NbFeB (P-62m): theory against experiment

Lattice constant a. Calculations give 5.92 Å with PBEsol and 5.978 Å with PBE. Measurements give 6.015 Å (diffraction).

Lattice constant c. Calculations give 3.174 Å with PBEsol and 3.196 Å with PBE. Measurements give 3.222 Å (diffraction).

Volume. Calculations give 11.14 Å³/atom with PET-OMat-S (machine-learned potential), 10.73 Å³/atom with PBEsol, 11.05 Å³/atom with r2SCAN+rVV10, 11.06 Å³/atom with the RPA on the volume (on r2SCAN's orbitals), 11.12 Å³/atom with r2SCAN, 10.52 Å³/atom with LDA, 10.94 Å³/atom with MACE-MPA-0 (machine-learned potential) and 10.99 Å³/atom with PBE. Experiment gives 11.22 Å³/atom (diffraction).